DFT results

monoclinic Tl3Ga5O12 [Pc] was studied in an estimate of the branch point (r²SCAN+rVV10), where its charge neutrality level above the VBM equals 2.58 eV.
Within r²SCAN, Ca2HfGeO6 [Cmc21] is found to have a compression modulus of 118 GPa.
Within GGA-PBEsol, Ir2GaAl [P4/mmm] is found to have a cell volume per atom of 14 Å³/atom.
Within r²SCAN+rVV10, a film of Mo2C(111) (Pbcn) on C(100) (Fd-3m) (remark: this method failed a lab check: work of separation) is found to have a work per unit area to separate the interface into two free surfaces of 4.44 J/m².
The (010) surface plane of orthorhombic ZnIn2SnN4 [Pmn2_1] was studied in r²SCAN, where its surface energy per unit area equals 1.5 J/m².
Within r²SCAN+rVV10, a film of TiAlN2(001) (P4/mmm) [rock salt (100)] on La(0001) (P6_3/mmc) is found to have a work per unit area to separate the interface into two free surfaces of 1.60 J/m², a minimum interfacial distance of 2.78 Å and a Φ(TiAlN2) − Φ(La) of -1.73 eV.
Pt(001)/La2SiO5(−101) (X1 oxyorthosilicate type) was studied in r²SCAN+rVV10 (remark: this method failed a lab check: a work of adhesion's change between two substrates), where its reversible work per unit area to separate the interface into two free surfaces equals 1.21 J/m², its min(W_sep, 2γ_metal) equals 1.21 J/m² and its Young's contact angle equals 121 deg.
a film of CaF2(110) (Fm-3m) on YTaO4(001) (P2/c) was studied in r²SCAN+rVV10, where its work per unit area to separate the interface into two free surfaces equals 1.06 J/m², its minimum interfacial distance equals 2.15 Å and its interfacial dipole energy equals -1.94 eV.
Within r²SCAN+rVV10, cubic Cd7SnTe8 [F-43m] is found to have a cell volume per atom of 36 Å³/atom.
cubic Ti3TaO [Pm-3m] (pH: 7) was studied in a Pourbaix diagram (r²SCAN, with tabulated energies of ions and oxides), where its Pourbaix decomposition energy at pH 7 and 0 V equals 2.79 eV/atom, its fraction of atoms, not counting oxygen and hydrogen, that pass into solution or the gas phase at pH 7 and a potential of 0 V equals 0.00 % and its PBR based on oxygen-containing solid products (pH 7, 0 V) equals 2.0.
Within r²SCAN+rVV10, a film of SrO(100) (Fm-3m) on MgTe2O5(001) (Pbcn) is found to have a work per unit area to separate the interface into two free surfaces of 0.509 J/m², a minimum interfacial distance of 2.11 Å and an interfacial dipole energy of -1.40 eV.
a film of RbAlF4(001) (P4/mbm) on La2SiO5(100) (P2_1/c) was studied in r²SCAN+rVV10, where its work per unit area to separate the interface into two free surfaces equals 0.448 J/m², its minimum interfacial distance equals 2.86 Å and its interfacial dipole energy equals -0.894 eV.